First-principles data

When ZnCdO2 (R3m) (at the lattice parameters of MgZnO2) is calculated with PBEsol (remark: without LO-TO splitting), the top zone-centre optical mode is 662 1/cm.
We ran MS2 on ZrVW (Imma) and found that its calculated VBM–CBM gap is 0.00 eV.
When PtNi3Si4 (Pm) (-0.5% biaxial strain in the (001) plane) is calculated with PBEsol, the density of states within about 0.2 eV of the Fermi energy is 0.272 states/eV per atom, the E_strained − E_unstrained is 0.698 meV/atom and the mean in-plane stress (negative in compression) is -1.574 GPa.
When ZrTiN2 (P4/mmm) (at 1.5 GPa) is calculated with PBEsol, the density of states within about 0.2 eV of the Fermi energy is 0.409 states/eV per atom and the mean magnitude of the group velocity on the Fermi surface is 7.362 10⁵ m/s.
We ran r2SCAN on In2Ge2O7 (Fd-3m) (+2% biaxial strain in the (001) plane, other dimensions held) and found that its mean in-plane stress (negative in compression) is 9.921 GPa.
When CrZn13 (C2/m) is calculated with PBEsol, the density of states within about 0.4 eV of the Fermi energy is 0.328 states/eV per atom.
When CuRh2Se4 (Fd-3m) is calculated with PBEsol, the mean atomic volume is 19.1 Å³/atom.
We ran PBE+rVV10L on NaNbSeS (P-6m2) (-2.25% uniaxial strain along [0001]) and found that its hole conductivity effective mass (directional harmonic mean) is 0.628 m0.
We ran LDA (VWN) on Mn2GaAlGe2 (P4mm) (-2.4% biaxial strain in the (110) plane) (remark: doubtful: it includes the strain energy of another functional's geometry) and found that its E_strained − E_unstrained is -5.174 meV/atom.
When WLaKO4 (I4mm) is calculated with PBEsol (remark: doubtful: it includes the strain energy of another functional's geometry), the formation energy is -2.38 eV atom⁻¹.
We ran PET-OMat-S (machine-learned potential) on Cd3Y (Fm-3m) and found that its lowest zone-center optical phonon frequency (negative if imaginary) is 92.05 1/cm.
We ran PBEsol on MoWO6 (P21) (+1.12% shear, axes [100] and [010]) (remark: doubtful) and found that its distance from O to its farthest first-shell neighbor is 1.912 Å.
When LuNbO4 (P2/c) is calculated with r2SCAN, the θD from the mean sound velocity is 436.0 K.
When SnCdO2 (Aem2) (on the lattice of SnGeO2) is calculated with rev-vdW-DF2, the electron effective mass m* is 0.82 m0.
We ran PBE on zirconium orthosilicate (ZrSiO4) (P312) and found that its mean atomic volume is 23.7 Å³/atom. Measurements on ZrSiO4 (I41/amd) find a volume of 10.90 Å³/atom (diffraction).
When BaPI (Cc) (+2.4% (010) biaxial strain) is calculated with PBE, the distance from I to its farthest first-shell neighbor is 2.635 Å and the ε⊥ (normal to the (010) plane) is -2.639 %.
When NbTaLi2O6 (R-3) is calculated with r2SCAN, the hole conductivity effective mass (directional harmonic mean) is 1.728 m0, the GH is 106.5 GPa, the Young's modulus (Voigt–Reuss–Hill average) is 259.7 GPa, the elastic stiffness coefficient c11 is 282.6 GPa and the elastic stiffness coefficient c12 is 51.90 GPa.
When a 2D sheet of gallium(II) sulfide (GaS) (+1.5% in-plane uniaxial strain perpendicular to the shortest lattice vector) is calculated with HSE06@PBE, the calculated Eg (direct) is 3.702 eV.
We ran r2SCAN on Ga2InSb2As (Cm) and found that its mean atomic volume is 28.7 Å³/atom.
We ran PET-OMAD-S+D3(BJ) (machine-learned potential) on AsPSe3 (C2/m) and found that its lowest zone-center optical phonon frequency (negative if imaginary) is 68.29 1/cm.
We ran r2SCAN on BaSnHf2O6 (Pmm2) and found that its mean atomic volume is 14.3 Å³/atom.
When ZrAgZnC2 (I-4m2) (-0.8% biaxial strain in the (001) plane) is calculated with PBEsol, the density of states within about 0.2 eV of the Fermi energy is 0.419 states/eV per atom, the E_strained − E_unstrained is 1.528 meV/atom and the mean in-plane stress (negative in compression) is -1.687 GPa.
When Au2ZnSnS4 (I-42m) is calculated with PET-OMat-S (machine-learned potential) (remark: without LO-TO splitting), the top zone-centre optical mode is 288 1/cm.
When Hf2TiNb2N5 (I4mm) is calculated with PET-OMAD-S (machine-learned potential), the mean atomic volume is 10.7 Å³/atom.
We ran r2SCAN on Zn7S4Se3 (R3m) (-0.8% (0001) biaxial strain) and found that its ε⊥ (normal to the (0001) plane) is 0.521 %.
We ran HSE06@PBE on silicon dioxide (SiO2) (I41/amd) (at p = 8 GPa) and found that its calculated VBM–CBM gap is 8.58 eV. As measured, SiO2 (phase not stated) at ambient pressure has a band gap of 9.0 eV (300 K).
When Hf2WZrN4 (P-3m1) is calculated with PBEsol, the formation energy is -1.24 eV atom⁻¹.
We ran PBE on HfTaO4 (R-3m) and found that its mean atomic volume is 10.7 Å³/atom.
We ran PBE on ZrTi6N7 (C2/m) (remark: doubtful: it includes the strain energy of another functional's geometry) and found that its formation energy is -1.78 eV atom⁻¹.
We ran PBE on AlGa4P5 (Imm2) (-2.4% (001) biaxial strain) (remark: doubtful: differences from other cells or methods may come from unequal k-meshes, smearings or other settings) and found that its electron effective mass m* is 0.31 m0.
We ran HSEsol on HfTi3O8 (Pm) (+2% biaxial strain in the (001) plane, other dimensions held) and found that its calculated VBM–CBM gap is 4.21 eV.
We ran LDA on YTe3 (Cmcm) (+4.5% shear strain between [010] and [001]) and found that its density of states within about 0.2 eV of the Fermi energy is 0.246 states/eV per atom.